Calculations on ordered Sc0.6In0.4N [I4/mmm] with GGA-PBE yield a Debye temperature Θ_D from the average sound velocity of 638.4 K. Calculations on Cu2GaAlO4 [P-3m1] (-1% uniaxial strain along [0001]) with GGA-PBE yield a computed energy gap of 1.5 eV. Experimentally, unstrained CuAl0.5Ga0.5O2 (alloy, R-3m) has a band gap of 2.84 eV (optical absorption). Calculations on Fe6Si6Zr [P6/mmm] with r²SCAN (remark: not the ground state) yield a D(E) averaged from about 0.4 eV below to about 0.4 eV above E_F of 0.522 states/eV per atom, a spin polarisation of the electronic states near the Fermi level of -8.10 % and a maximum local spin moment of 2.173 μB. Calculations on Ga2PdY [Cmmm] with PET-OMAD-S (machine-learned potential) (remark: without LO-TO splitting) yield a highest optical phonon frequency at Γ of 261 cm-1.